crystal; space group; case; theory; calculated band gap [eV]; experiment
C54 titanium disilicide; Fddd, no. 70; uniaxial strain ∥ [100]: +0.75%; optB88-vdW; 0.00; unstrained TiSi2 (Fddd): band gap 0 eV (a metal, no gap)